With Tersoff (force field), we obtain for ordered Si0.5Ge0.5 (#44) a volume per atom of 21.3 Å^3/atom.

Calculations on zinc-blende InP (#216) ((001) biaxial strain, ε = -3%) with PBEsol0 yield a calculated min. direct gap of 1.972 eV. As measured, unstrained InP (F-43m) has a band gap of 1.35 eV (300 K).

With LDA, we obtain for Tl2CdSnTe4 (#121) (-1.5% axial strain in the [110] direction) a calculated bandgap of 0.26 eV.

Calculations on ordered Sn0.25Si0.75 (#156) with PET-MAD-S 1.6 (machine-learned potential) yield a volume per atom of 23.6 Å^3/atom.

Calculations on α-AlF3 (#167) with CHGNet 0.3.0 (machine-learned potential) yield a volume per atom of 11.7 Å^3/atom. In experiments on AlF3 (R-3c), the volume is 10.90 Å³/atom (diffraction).

Calculations on In2GaN3 (#164) (under biaxial strain of +2.25% in the (10-10) plane, other dimensions fixed) with GFN1-xTB (tight binding) (remark: without LO-TO splitting) yield a highest optical phonon frequency at Γ of 327 1/cm.

Calculations on Pb2ZrTiO6 (Fm-3m) with PBE yield a formation energy from the elements of -2.38 eV per atom.

Calculations on Ga3AlP3As (#160) ((11-20) biaxial strain, ε = -3%) with PBEsol yield a harmonic mean of the directional hole effective masses of 0.250 mₑ, a ΔE vs. the undeformed cell of 21.33 meV/atom and a half-trace of the in-plane stress tensor (compression negative) of -5.471 GPa.

Calculations on Mg2Zn3O5 (R3m) (-3% biaxial strain in the (10-10) plane) with MACE-MPA-0 (machine-learned potential) yield a volume per atom of 12.0 Å^3/atom.

Calculations on ordered MnSe0.5Te0.5 (#21) with HSEsol yield a calculated bandgap of 2.27 eV. In the lab, MnSe0.5Te0.5 (alloy, P63mc) shows a band gap of 2.7 eV (film, UV-visible optical transmission).

Calculations on tetragonal SiS2 with LDA (remark: doubtful: it includes the strain energy of another functional's geometry) yield a ΔE relative to Ibam of -15.61 meV/atom.

With PBEsol, we obtain for Mg14AlGa (Amm2) (+4.5% shear strain between [100] and [001]) (remark: doubtful) a ΔE vs. the undeformed cell of 1.675 meV/atom.